At the DFT-r2SCAN level, rock salt TiC ((001)-plane biaxial strain: -0.8%) shows a mean atomic volume of 10.0 Å^3/atom. As measured, unstrained TiC (Fm-3m) has a volume of 10.13 Å³/atom (diffraction).